Computed values

DFT-PBE gives TiFe6Ge6 (P6/mmm) a density of 7.712 g/cm³, a mean distance to the nearest neighbour of 2.517 Å, a lattice constant a of 5.024 Å, a lattice constant c of 8.066 Å and a mean distance from the Ti site to its 20 nearest neighbours of 3.070 Å. When TiFe6Ge6 (P6/mmm) is measured, a = 5.012, c = 7.991 Å (300 K, powder neutron diffraction).